## C$_7$H$_5$NO$_5$ [P$\bar{1}$], under biaxial strain of -1.5% in the (001) plane
r2SCANh results
calculated lowest direct band-gap energy E$_{dir}$: 3.405 eV

## MgO$_4$Sc$_2$ [Cmce], in the MgLu$_2$O$_4$ lattice
mBJ results
calculated lowest direct band-gap energy E$_{dir}$: 4.444 eV

## HfO$_8$SiTi$_2$ [Pmmn]
r2SCAN results
calculated lowest direct band-gap energy E$_{dir}$: 2.130 eV

## Sb$_4$Se$_7$Si [P$\bar{3}$m1], in the SiBi$_4$Se$_7$ lattice
PBE0-1/3+SOC results
calculated lowest direct band-gap energy E$_{dir}$: 1.183 eV

## F$_6$GaTl [R$\bar{3}$], under biaxial strain of +3% in the (0001) plane
QSGW results
calculated lowest direct band-gap energy E$_{dir}$: 8.241 eV

## BaSrTi2O6 [P4/mmm], -0.8% biaxial strain in the (001) plane
HSE06 results
calculated lowest direct band-gap energy E$_{dir}$: 3.487 eV
experimental value: BaSrTi2O6 (alloy, Pm-3m): smallest direct gap 3.96 eV (film, optical transmittance)

## BaScSiF [P4/nmm]
revM11 results
calculated lowest direct band-gap energy E$_{dir}$: 5.647 eV

## ordered Cs$_{0.5}$K$_{0.5}$TiO$_6$I [C2], under biaxial strain of +0.8% in the (001) plane
evGW@r2SCAN results
calculated lowest direct band-gap energy E$_{dir}$: 5.644 eV